First-principles data

Q: What does revPBE give for rock-salt NaF (at 1.5 GPa)?
A: The volume is 13.3 Å³ per atom.
Experiment gives NaF (Fm-3m) at ambient pressure a volume of 12.44 Å³/atom (303 K, diffraction).

Task: estimate the LDA result for zinc-blende ZnSe (space group F-43m).
Answer: volume 21.4 Å³ per atom
In the lab, it shows a volume of 22.55 Å³/atom (diffraction).